DFT results

compound, space group, case, method, volume [Å³ per atom], expt.
carbon dioxide (CO₂), "P4₂/mnm, No. 136", external pressure of 1 GPa, DFT (LDA), 11.2, "CO2 (Pa-3) at ambient pressure: volume = 14.82 Å³/atom (150 K, diffraction)"
Zr2NbPtS8, Imm2, -, r2SCAN+D3(BJ), 20.9, -